Computed values

defect chalcopyrite MnGa2S4, under biaxial strain of +3% in the (001) plane
functional: r2SCAN+rVV10
atomic volume: 21.9 A^3/atom
experiment: unstrained MnGa2S4 (C2/c): volume 20.77 Å³/atom (diffraction)

Nb6PtSn in Pm-3
functional: r2SCAN
atomic volume: 17.9 A^3/atom

wurtzite BeO in P6_3mc, +1.2% uniaxial deformation along [1-100]
functional: Tersoff (force field)
atomic volume: 7.5 A^3/atom
experiment: unstrained BeO (P63mc): volume 6.90 Å³/atom (diffraction)

OsPdAs in F-43m
functional: PBEsol
atomic volume: 15.8 A^3/atom

TaCoRh in C2/m, under biaxial strain of -0.5% in the (001) plane
functional: HSE06
atomic volume: 13.5 A^3/atom

As2S2Se in R3m
functional: MACE-MPA-0+D3(BJ) (machine-learned potential)
atomic volume: 21.5 A^3/atom

low-temperature orthorhombic NaCN in Pmmn
functional: vdW-DF-cx
atomic volume: 16.0 A^3/atom

cadmoselite (CdSe)
functional: r2SCAN
atomic volume: 28.9 A^3/atom
experiment: volume 28.05 Å³/atom (diffraction)

Ba10CaLa in I4/mmm, under biaxial strain of +2% in the (100) plane
functional: r2SCAN
atomic volume: 61.7 A^3/atom

La2BiO2 in I4/mmm
functional: HISS
atomic volume: 23.5 A^3/atom

ScSeH in P-6m2
functional: LDA
atomic volume: 13.0 A^3/atom

In3GaAs2Sb2 in C2/m
functional: PET-OMat-S (machine-learned potential)
atomic volume: 25.1 A^3/atom

L21 TaNi2Al, under biaxial strain of -0.5% in the (001) plane
functional: r2SCAN
atomic volume: 13.0 A^3/atom

Rh2PdAuNi4Ge4 in I4mm
functional: PET-OMAD-S (machine-learned potential)
atomic volume: 13.2 A^3/atom

kesterite Cu2ZnGeS4 in I-4, +2% biaxial strain in the (100) plane
functional: r2SCAN+rVV10
atomic volume: 18.6 A^3/atom

MgYCu2Si2 in P-3m1
functional: PBEsol
atomic volume: 16.1 A^3/atom

Pt5CdP in P4/mmm
functional: vdW-DF3-opt1
atomic volume: 15.6 A^3/atom

Cs2Sn2PSb in P3m1
functional: SOGGA11
atomic volume: 40.5 A^3/atom

AgHg2GaTe4 in I-42m
functional: BEEF-vdW
atomic volume: 35.4 A^3/atom

NaAgLiSb in P6_3mc, under biaxial strain of -1% in the (0001) plane
functional: HSE06
atomic volume: 21.7 A^3/atom

CuSn in P2_1/m
functional: optPBE-vdW
atomic volume: 19.3 A^3/atom
experiment: CuSn (P63/mmc): volume 19.33 Å³/atom (diffraction)

HfTe in P6_3mc
functional: PBEsol
atomic volume: 26.4 A^3/atom

Sc2TiN3 in P-3m1
functional: r2SCAN
atomic volume: 10.6 A^3/atom

anatase TiO2 in I41/amd
functional: BEEF-vdW
atomic volume: 11.8 A^3/atom
experiment: volume 11.37 Å³/atom (298 K, diffraction)